- calcium gallium arsenide (CaGa$_2$As$_2$) (space group R-3m): r2SCAN+rVV10 volume 23 Å³/atom
- Sr$_3$SiO$_4$I$_2$ (space group C2/c): DFT (PBE) volume 23 Å³/atom
- sodium cobalt manganese oxide (NaCoMnO$_4$) (space group Imma): DFT (PBE) net moment 0.0 μB/atom
- scandium nickel silicide (ScNi$_2$Si) (space group Cmcm): DFT (r2SCAN) volume 14 Å³/atom
- Na4P2S6 (space group C2/m): DFT (r2SCAN) energy of formation -1.0 eV/atom
- Li$_2$Mn(NH$_2$)N (space group P-42$_1$m): r2SCAN+rVV10 largest atomic moment 3.36 μB, magnetisation 0.00 T, lead of parallel spins over the best other order -768 meV per magnetic atom
- Tl$_3$CdSbO$_5$ (space group P-1): r2SCAN+rVV10 density 8.32 g/cm³, energy above competing phases 15 meV/atom, cohesive energy 3.75 eV/atom
- rubidium protactinium selenide (RbPaSe$_3$) (space group Pnma): r2SCAN+rVV10 energy of formation -1.6 eV/atom
- cadmium thiogermanate (Cd$_4$GeS$_6$) (space group Cc): r2SCANh theoretical least direct gap 2.48 eV, density 4.54 g/cm³, energy above competing phases 1 meV/atom; vs expt.: band gap 2.52 eV, density 4.57 g/cm³ (monoclinic)
- manganese vanadium oxide (Mn$_7$VO$_{12}$) (space group F-43m): DFT (r2SCAN) net moment 1.5 μB/atom
- CdInAsS (space group R3m): G0W0 with the Wannier-Mott model (from r2SCAN) (remark: with the Wannier-Mott model standing in for that equation) theoretical optical gap by G0W0 and the Bethe-Salpeter equation 0.95 eV
- K2RhO3 (space group Cmcm): DFT (r2SCAN) volume 16 Å³/atom
- Cr-Ir-Zn-Ga compound CrIr$_3$ZnGa (space group P4/nmm): DFT (r2SCAN) bulk modulus 245 GPa
- Ba4Ir5Cd (space group C2/m): DFT (r2SCAN) energy of formation -0.2 eV/atom
- barium sulfide (Ba$_2$S$_3$) (space group I4$_1$md): DFT (r2SCAN) volume 29 Å³/atom
- calcium platinum tin oxide (CaPtSn$_2$O$_6$) (space group Cmmm): hybrid DFT (HSE06) theoretical band gap 0.9 eV
- tantalum diselenide (TaSe$_2$) (space group C2/m): DFT (PBE) theoretical band gap 0.2 eV; vs expt.: TaSe2 (P63/mmc): band gap 0 eV (a metal, no gap)
- lithium iron fluoride (LiFeF$_4$) (space group C2): r2SCAN+U volume 11 Å³/atom
- vanadium aluminum boride (V$_2$AlB$_6$) (space group R-3m), spin-unpolarized: DFT (r2SCAN) density 4.51 g/cm³, cohesive energy 6.08 eV/atom, states at Fermi level 0.36 per eV per atom
- Ni6GeBi3S4 (space group Cm): r2SCAN+rVV10 net moment 0.0 μB/atom
- lanthanum yttrium sulfide (LaY$_3$S$_4$) (space group I4/mmm): DFT (r2SCAN) volume 22 Å³/atom
- AgAsSe$_2$ (space group C2/c): hybrid DFT (HSE06) theoretical least direct gap 0.69 eV; vs expt.: AgAsSe2 (rocksalt (B1), Fm-3m): band gap 0.9 eV
- NbIrSr2O6 (space group R32, rhombohedral): DFT (r2SCAN) volume 13 Å³/atom
- lithium zinc aluminum phosphide (LiZnAl$_3$P$_4$) (space group Fmm2): r2SCANh energy of formation -0.7 eV/atom
- Th$_6$Si$_2$P (space group I4/mcm): DFT (r2SCAN) volume 27 Å³/atom
- lutetium gold carbide (Lu$_3$AuC) (space group Pm-3m): DFT (r2SCAN) volume 21 Å³/atom
- strontium yttrium oxide (SrY$_2$O$_4$) (space group Cmcm): DFT (r2SCAN) theoretical least direct gap 3.73 eV; vs expt.: SrY2O4 (Pnma): band gap 6.1 eV (vacuum-ultraviolet reflectance)
- rubidium chromium oxide (Rb$_2$Cr$_3$O$_6$) (space group P-31m): PBE+U volume 14 Å³/atom
- cesium cobalt oxide (Cs$_3$Co$_2$O$_5$) (space group Pm): r2SCAN+U (remark: the magnetic order is undecided) net moment 0.1 μB/atom
- Cs2Zn3Al3P6 (space group R32), no spin: DFT (r2SCAN) volume 23 Å³/atom
- Er-Co-Al compound Er$_2$Co$_3$Al$_9$ (space group Cmcm): DFT (r2SCAN) density 5.85 g/cm³, energy above competing phases -28 meV/atom, states at Fermi level 0.40 per eV per atom
- nickel manganese fluoride (NiMn$_2$F$_6$) (space group P-31m): r2SCAN+U net moment 0.9 μB/atom